According to B1WC, monoclinic Os₂Al₃Ga [C2] has a theoretical energy gap of 1.21 eV.
According to PET-OMat-S (machine-learned potential), monoclinic Ta₂Mo₄C₃ [C2/m] (C2/m ordering, 44% unlike pairs) has an average volume per atom of 13.1 Å³/atom.
At the DFT (LDA) level, tetragonal Mg₄CuGa [I422] (at 8 GPa) shows a theoretical energy gap of 0.00 eV.
At the DFT-r2SCAN level, V3Rh2Pt [P4/mmm] shows a cell length a of 2.704 Å, a cell parameter along the c axis of 11.16 Å, a mass per unit volume of 11.26 g/cc and a mean NN distance of 2.651 Å.
Experiment gives C6H14O5 (C2) a volume of 7.92 Å³/atom (296 K, diffraction). At the HSE06+D3(BJ) level, monoclinic C₆H₁₄O₅ [C2] shows an average volume per atom of 7.7 Å³/atom.
According to rVV10, monoclinic HfZrVS₆ [Cm] (antiferromagnetic order between adjacent (001) planes) has a mass per unit volume of 4.433 g/cc and a mean NN distance of 2.478 Å.
At the DFT-PBEsol level, hexagonal EuAuBi [P6₃/mmc] (in the EuCuBi lattice) shows a maximum atom-resolved spin moment of 6.586 Bohr magnetons.
According to r²SCAN+rVV10, Pt5ZnAl2 [Cmmm] (on the lattice of Ni5ZnAl2) has a theoretical energy gap of 0.00 eV.